First-principles data

Task: estimate the rigid-ion Morse (force field) result for ordered Ge0.25Si0.75O2 [P2/m].
Answer: mean atomic volume 8.6 Å³/atom

Task: estimate the rev-vdW-DF2 result for TiReSe4 [P-6m2].
Answer: mean atomic volume 21.1 Å³/atom

Task: estimate the r2SCAN result for KCu4In6 [P-6m2].
Answer: mean atomic volume 20.8 Å³/atom

Q: What does LDA give for RuPd3 [P-6m2] (at 2 GPa)?
A: The mean atomic volume is 13.8 Å³/atom.

Task: estimate the LAK result for B2 IrAl [Pm-3m].
Answer: mean atomic volume 13.5 Å³/atom

Q: What does vdW-DF-cx give for NiZn [R-3m]?
A: The mean atomic volume is 11.8 Å³/atom.
In experiments on NiZn (Pm-3m), the volume is 12.30 Å³/atom (diffraction).

Q: What does rev-vdW-DF2 give for Ge3Si5C5Sn3 [P3m1] (-1% uniaxial strain along [1-100])?
A: The mean atomic volume is 16.3 Å³/atom.

Task: estimate the LDA result for ordered W0.5Mo0.5O2 [P-6m2] (-2% biaxial strain in the (0001) plane).
Answer: mean atomic volume 10.7 Å³/atom

Task: estimate the PET-OMat-S (machine-learned potential) result for V3InO6 [R3].
Answer: mean atomic volume 11.3 Å³/atom

Q: What does r2SCAN give for L12 TiPt3 [Pm-3m]?
A: The mean atomic volume is 15.1 Å³/atom.
In experiments on it, the volume is 14.80 Å³/atom (diffraction).

Task: estimate the PET-MAD-S 1.6 (machine-learned potential) result for MgNi2P [Pnma] (+0.5% uniaxial strain along [001]).
Answer: mean atomic volume 12.6 Å³/atom

Task: estimate the PBE+D3(BJ) result for ordered In0.25Ga0.75Te0.5Se0.5 [P3m1] (at 4 GPa).
Answer: mean atomic volume 25.6 Å³/atom

Q: What does SCAN give for ordered MgS0.25Se0.25Te0.5 [P-42m] (+0.5% biaxial strain in the (001) plane)?
A: The mean atomic volume is 28.6 Å³/atom.

Task: estimate the r²SCAN+rVV10 result for ordered SnSe0.5Te0.5 [R-3m].
Answer: mean atomic volume 29.1 Å³/atom

Q: What does vdW-DF-C09 give for CuBiO2 [Immm] (-0.75% biaxial strain in the (010) plane)?
A: The mean atomic volume is 16.2 Å³/atom.

Task: estimate the PET-OMat-S+D3(BJ) (machine-learned potential) result for BiSb3Se3Te3 [R3m].
Answer: mean atomic volume 29.5 Å³/atom

Task: estimate the r2SCAN result for CsLiZnF4 [P4/mmm].
Answer: mean atomic volume 16.1 Å³/atom

Task: estimate the PBE result for CoNiF4 [Cmmm] (+1.2% biaxial strain in the (001) plane).
Answer: mean atomic volume 11.9 Å³/atom

Q: What does PET-OMAD-S (machine-learned potential) give for ordered Mg0.5Zn0.5Se0.25Te0.75 [R3m]?
A: The mean atomic volume is 28.8 Å³/atom.

Task: estimate the WC result for ordered Mg0.5Zn0.5Te [R3m].
Answer: mean atomic volume 30.6 Å³/atom

Q: What does PBE give for ordered Ga0.75Al0.25As [P3m1] (-0.75% uniaxial strain along [0001])?
A: The mean atomic volume is 23.6 Å³/atom.

Q: What does MACE-MPA-0 (machine-learned potential) give for Sr2ZrGeO6 [Fm-3m] (at 5 GPa)?
A: The mean atomic volume is 12.5 Å³/atom.

Q: What does PET-OMAD-S (machine-learned potential) give for Bi4P [I4/mmm] (remark: doubtful: it relaxed to a cell whose proportions differ from the given one's by over 8%)?
A: The mean atomic volume is 26.8 Å³/atom.

Q: What does LDA give for CuO [P42/mnm]?
A: The mean atomic volume is 11.2 Å³/atom.
Measurements on CuO (C2/c) find a volume of 10.11 Å³/atom (diffraction).